Simulation summary

[PET-OMAD-S (machine-learned potential)] V3Sb (Pm-3n, no. 223), keeping the Nb3Sb lattice (remark: without LO-TO splitting): maximum zone-center phonon frequency (no LO-TO splitting) = 173 1/cm
[LDA] rock-salt barium sulfide (Fm-3m, no. 225), at 1.5 gigapascals (remark: without LO-TO splitting): maximum zone-center phonon frequency (no LO-TO splitting) = 163 1/cm [measured: BaS (Fm-3m) at ambient pressure: highest zone-centre phonon = 150 cm⁻¹ (infrared reflection TO mode)]
[r2SCAN] indium (In) (Cmce, no. 64) (remark: without LO-TO splitting): maximum zone-center phonon frequency (no LO-TO splitting) = 158 1/cm
[r2SCAN] rock-salt YS (Fm-3m), -1% uniaxial strain along [110] (remark: without LO-TO splitting): maximum zone-center phonon frequency (no LO-TO splitting) = 294 1/cm
[PET-OMat-S (machine-learned potential)] AuAg2Sn (P-6m2, no. 187) (remark: without LO-TO splitting): maximum zone-center phonon frequency (no LO-TO splitting) = 139 1/cm
[PBEsol] beta-lithium antimonide (remark: without LO-TO splitting): maximum zone-center phonon frequency (no LO-TO splitting) = 341 1/cm
[PBEsol] wurtzite magnesium telluride (remark: without LO-TO splitting): maximum zone-center phonon frequency (no LO-TO splitting) = 262 1/cm
[PBEsol] rock-salt CaTe (Fm-3m) (remark: without LO-TO splitting): maximum zone-center phonon frequency (no LO-TO splitting) = 162 1/cm
[PBEsol] CaAl6 (Pm-3m, no. 221) (remark: without LO-TO splitting): maximum zone-center phonon frequency (no LO-TO splitting) = 549 1/cm
[PET-MAD-S 1.6+D3(BJ) (machine-learned potential)] Mg3STe2 (I-4m2, no. 119) (remark: without LO-TO splitting): maximum zone-center phonon frequency (no LO-TO splitting) = 334 1/cm
[PBEsol] potassium lutetium sulfide (KLuS2) (R-3m, no. 166) (remark: without LO-TO splitting): maximum zone-center phonon frequency (no LO-TO splitting) = 281 1/cm [measured: highest zone-centre phonon = 287 cm⁻¹ (single crystal, 300 K, Raman)]
[GFN1-xTB (tight binding)] alpha-titanium, (0001) in-plane biaxial strain of -3.6%, no out-of-plane cell relaxation (remark: without LO-TO splitting): maximum zone-center phonon frequency (no LO-TO splitting) = 325 1/cm
[LDA] TaRuSb (F-43m, no. 216) (remark: without LO-TO splitting): maximum zone-center phonon frequency (no LO-TO splitting) = 239 1/cm
[PBEsol] TiCoIr2 (P4mm, no. 99) (remark: without LO-TO splitting): maximum zone-center phonon frequency (no LO-TO splitting) = 277 1/cm
[MACE-MPA-0 (machine-learned potential)] TiVC2 (P4/mmm, no. 123) (remark: without LO-TO splitting): maximum zone-center phonon frequency (no LO-TO splitting) = 607 1/cm
[PET-OMAD-S (machine-learned potential)] B2 TiRu (remark: without LO-TO splitting): maximum zone-center phonon frequency (no LO-TO splitting) = 215 1/cm